{"compound": "indium(III) antimonide (InSb)", "system": "thin film exposing the (110) face, about 9 Å thick, with As for the outermost Sb", "method": "GGA-PBE", "E_vac − E_VBM [eV]": 4.73}
{"compound": "Ga2InPAs2", "space_group": "I-4m2", "system": "(100) surface plane, 8.1 Å film", "method": "PBE+D3(BJ)", "E_vac − E_VBM [eV]": 4.81}
{"compound": "SnSi3", "space_group": "Pmma", "system": "(100) surface plane, 7.9 Å film, hydrogen-capped", "method": "revPBE", "E_vac − E_VBM [eV]": 4.64}
{"compound": "2H-molybdenum ditelluride", "system": "isolated sheet, 3 layers", "observed": "MoTe2 (P63/mmc): ionisation energy 4.9 eV ((0001) face, photoemission)", "method": "rev-vdW-DF2", "E_vac − E_VBM [eV]": 4.96}
{"compound": "Cd2ZnSeTe2", "space_group": "Imm2", "system": "(010) surface plane, 4.4 Å film", "method": "GGA-PBEsol", "E_vac − E_VBM [eV]": 5.24}
{"compound": "TiVO4", "space_group": "Pmn21", "system": "(100) surface plane, 4.4 Å film", "method": "GGA-PBE", "E_vac − E_VBM [eV]": 5.42}
{"compound": "InAlP2", "space_group": "Pmn21", "system": "(100) surface, 6.0 Å film", "method": "GGA-PBE", "E_vac − E_VBM [eV]": 5.44}
{"compound": "hafnium titanate (HfTiO4)", "space_group": "P21212", "system": "(010) surface plane, 5.1 Å film", "method": "TPSS", "E_vac − E_VBM [eV]": 6.74}
{"compound": "PbMgSe2", "space_group": "R-3m", "system": "(11-20) surface plane, 8.1 Å film", "method": "SCAN", "E_vac − E_VBM [eV]": 5.34}
{"compound": "γ-yttrium pyrosilicate", "space_group": "P21/c", "system": "(010) surface plane, 16.2 Å film", "method": "GGA-PBE", "E_vac − E_VBM [eV]": 6.41}
{"compound": "Ge4SSeTe2", "space_group": "P21/m", "system": "sheet, 1 layer", "method": "HSE06", "E_vac − E_VBM [eV]": 4.69}
{"compound": "WMoTe4", "space_group": "Pmmn", "system": "isolated sheet, 4 layers", "method": "rVV10", "E_vac − E_VBM [eV]": 4.84}
{"compound": "mercuric telluride (HgTe)", "system": "thin film exposing the (110) face, about 7 Å thick", "method": "GGA-PBE", "E_vac − E_VBM [eV]": 4.95}
{"compound": "silicon dioxide (SiO2)", "space_group": "C2221", "system": "(110) surface plane, 13.0 Å film", "observed": "SiO2 (amorphous): ionisation energy 9.4 eV", "method": "rev-vdW-DF2", "E_vac − E_VBM [eV]": 6.49}
{"compound": "BiSbSeTe2", "space_group": "P2/m", "system": "isolated sheet, 2 layers", "method": "rev-vdW-DF2", "E_vac − E_VBM [eV]": 5.20}
{"compound": "GaSe", "space_group": "P-6m2", "system": "sheet, 2 layers", "observed": "GaSe (P-6m2): ionisation energy 5.4 eV (ultraviolet photoemission in ultrahigh vacuum)", "method": "PBEsol+D3(BJ)", "E_vac − E_VBM [eV]": 5.47}